Compound  Space group  Case  Functional  Remark  Result  experiment
Ag₂CuNTe₄  P-42c  -  OFR2  doubtful: it includes the strain energy of another functional's geometry  energy relative to the I-4 order 5.962 meV/atom  -
K2BiRuO6  Fm-3m  -  r2SCAN+SOC  -  magnetic moment 0.11 μB/atom  -
Cu₂CdGeSe₃Te  Cm  -  PET-MAD-S 1.6 (machine-learned potential)  -  formation energy -0.36 eV/atom  -
Ba2Zn2GeSn  P-6m2  -3% uniaxial strain along [0001]  HSE  -  computed band gap 0.00 eV  -
In₂Al₄As₅P  P3m1  -  SOGGA  -  formation energy -0.27 eV/atom  -
FePt₂Mn₆  C2/m  -  MACE-MPA-0 (machine-learned potential)  not the ground state  shear modulus (Hill average) 68.51 GPa; Young's modulus (Hill average) 171.3 GPa; Poisson's ratio (Hill average) 0.250; longitudinal speed of sound in a polycrystal 4.281 km/s; transverse speed of sound in a polycrystal 2.472 km/s; elastic Debye temperature 349.6 K  -
BaAu₅  P6/mmm  -  GGA-PBEsol  -  volume 21.3 Å³/atom  volume = 21.23 Å³/atom (diffraction)
MnCoF6  R-3  -  r²SCAN  not the ground state  magnetic moment 0.75 μB/atom  -
CaLaSn₄  F-43m  -  r²SCAN  -  volume 28.7 Å³/atom  -
1T-HfTe2  P-3m1  -  r2SCAN+D3(BJ)  -  volume 30.7 Å³/atom  -
WSi  P213  +4.5% uniaxial strain along [111], other dimensions held  GGA-PBEsol  -  computed band gap 0.00 eV  -
LaY₃Ag₂  P4/mmm  -  BEEF-vdW  -  lowest optical phonon at the zone centre (negative if imaginary) 58.25 cm⁻¹  -
Nb4MoSi3  I4/mcm  -  r²SCAN  -  volume 15.6 Å³/atom  -
C₁₀H₁₀Br₄N₂Pt  C2/m  -  HSE06+D3(BJ)  -  computed smallest direct gap 1.807 eV  -
Fe2PtPd4Ni5  Pm  +2.25% biaxial strain in the (001) plane  GGA-PBEsol  -  lattice constant a 5.382 Å; lattice constant b 3.693 Å; lattice constant c 8.167 Å; density 11.08 g/cm³; mean distance to the nearest neighbour 2.521 Å; shortest distance from Pd to its first shell of neighbours 2.545 Å  -
Ti₂SnPtS₈  P3m1  (0001) in-plane biaxial strain of -2.4%  HSE  -  computed band gap 0.80 eV  -